PbGe2Si5 in R3m; optPBE-vdW; ΔH_f 0.19 eV/atom
AgScS2 in P3m1; HSE06; calculated min. direct gap 3.103 eV; harmonic average of the effective mass of holes over crystal directions 0.453 m0
Pb4CdSTe4 in R-3m, +0.8% (0001) biaxial strain; HSE06; calculated band gap 0.96 eV
WVSi2 in P-6m2; PBEsol; electronic DOS in a window of about ±0.2 eV centered on the Fermi energy 0.604 states/eV per atom; Fermi velocity averaged over the Fermi surface 3.705 10⁵ m/s; G_H 62.26 GPa; VRH-averaged elastic modulus E 169.5 GPa; elastic modulus C11 217.0 GPa; elastic modulus C12 174.7 GPa
cubic TaC, ε_[111] = -1.5%, uniaxial; LDA; atomic volume 10.7 A^3/atom; vs experiment: unstrained TaC (Fm-3m): volume = 11.04 Å³/atom (diffraction)
CaLa3Pd2Zn4 in C2; PBEsol; crystal density 7.072 g/cm³; average nearest-neighbor distance 2.743 Å; length of lattice vector a 6.799 Å; unit cell dimension b 9.477 Å; lattice constant c 6.803 Å; interaxial angle β in the conventional cell 93.96 degrees
Hf2CSb in R-3m; r2SCAN; electronic DOS in a window of about ±0.2 eV centered on the Fermi energy 0.463 states/eV per atom; Fermi velocity averaged over the Fermi surface 5.591 10⁵ m/s; unscreened plasma energy averaged over polarisation directions 5.060 eV; free-carrier plasma energy in the ab plane 5.843 eV; unscreened plasma frequency along c 2.923 eV; bulk resistivity × MFP, directional mean 12.32 10⁻¹⁶ Ω m²
BeCd2S3 in I-4m2; PET-OMAD-S (machine-learned potential); atomic volume 20.7 A^3/atom